With HSEsol, we obtain for CsAgZnTiS4 (space group P2) an electronic permittivity of 3.78, a lowest optical vibration at Γ of 42 cm⁻¹ and a highest vibration at Γ, with the longitudinal shift of 470 cm⁻¹.

Calculations on In6Se7 (space group P2_1/m) with r2SCAN+rVV10 yield a volume of 25.7 Å³/atom. Experiment gives In6Se7 (P21) a volume of 25.55 Å³/atom (diffraction).